Calculated properties

Sc6NiPd2Zn3 intermetallic (Cmmm) by HSE06 → calculated E_gap 0.00 eV
Nb3In intermetallic (P6_3/mmc) by HSE06 → calculated E_gap 0.00 eV; vs observed: Nb3In (Pm-3n): band gap 0 eV (a metal, no gap)
NbSnS2Se2 (P-6m2) by r2SCAN+D3(BJ) → calculated E_gap 0.00 eV
V3Al intermetallic (P4/mmm) by PBEsol → calculated E_gap 0.00 eV; vs observed: V3Al (A15, Pm-3n): band gap 0 eV (a metal, no gap)
ordered BeS0.5Se0.5 (P-4m2), under an applied pressure of 4.5 GPa by HSE06 → calculated E_gap 3.27 eV
LiO (C2/m) by GW (G0W0 from r2SCAN) → calculated E_gap 6.42 eV; vs observed: LiO (P63/mmc): optical gap 3.0 eV (powder, 295 K, UV/Vis diffuse reflectance)
Cu4SSeTe2 (P3m1), +2% (10-10) biaxial strain by PBEsol+DMFT → calculated E_gap 0.00 eV
HgBe3Se3Te (P3m1) by PBEsol → calculated E_gap 0.00 eV
Mg3CdZn4S8 (P3m1) by DD-r2SCANH → calculated E_gap 3.64 eV
HfSc2B6 (hafnium scandium boride) (P6/mmm) by MS2 → calculated E_gap 0.00 eV
Nb2CoIr3 intermetallic (C2/m) by HSE12s → calculated E_gap 0.00 eV
Ca4PBiO (I4mm) by DD-r2SCANH → calculated E_gap 2.01 eV
antiferrodistortive SrTiO3, uniaxial strain ∥ [100]: +1% by r²SCAN → calculated E_gap 2.25 eV; vs observed: unstrained SrTiO3 (I4/mcm): band gap 3.2 eV (single crystal, 4.2 K, spectroscopic ellipsometry)
HgB2C8N8 (P-3m1) by LDA → calculated E_gap 4.60 eV
CsPbBr3 (cesium lead bromide) (R-3c), (0001)-plane biaxial strain: +3%, cell clamped out of plane by GW (G0W0 from r2SCAN) → calculated E_gap 3.49 eV
zinc-blende HgTe by SCAN → calculated E_gap 0.00 eV; vs observed: band gap 0.0 eV (300 K)
AlInGa2N2As2 (Pm), +3% biaxial strain in the (001) plane by HSE06 → calculated E_gap 0.54 eV
LaLuTa2O8 (lanthanum lutetium tantalum oxide) (C2) by PBE0-1/3 → calculated E_gap 7.31 eV
Ga3AlNSb3 (Pm) by PBEsol → calculated E_gap 0.00 eV
KNaCa2I2Br4 (Amm2) by HSE06 → calculated E_gap 4.52 eV
mazorite (Ba3P2O8), [1-100]–[11-20] shear strain: +4.5% by AM05 → calculated E_gap 5.23 eV
α-MgH2 (P42/mnm), at 1.5 GPa by r²SCAN → calculated E_gap 4.39 eV
Sc5N4 (scandium nitride) (R-3m) by HSE06+D3(BJ) → calculated E_gap 0.00 eV
ordered Mg0.25Zn0.75Te (P-43m) by HSE06 → calculated E_gap 2.26 eV; vs observed: Mg0.25Zn0.75Te (alloy, F-43m): band gap 2.4 eV (UV-vis-NIR transmittance)
In2LuAlSe4S2 (P1) by LDA → calculated E_gap 0.75 eV
YAgSn2S4 (yttrium silver tin sulfide) (P2/m) by HSE06 → calculated E_gap 1.11 eV
MgAg2SiTe4 (I-42m), -2% (100) biaxial strain by B1WC → calculated E_gap 1.38 eV
Pt3Se4S4 (R3) by HSE06 → calculated E_gap 0.00 eV
Sc2Se3 (scandium selenide) (R-3) by r²SCAN → calculated E_gap 1.31 eV; vs observed: Sc2Se3 (Fddd): band gap 2.13 eV
ordered MoS1.5Te0.5 (Pm) by optPBE-vdW → calculated E_gap 0.81 eV
Cs2Ac2SeS3 (Pm) by PBEsol+SOC → calculated E_gap 2.30 eV
Al2B4N3P3 (C222) by CAM-B3LYP → calculated E_gap 3.95 eV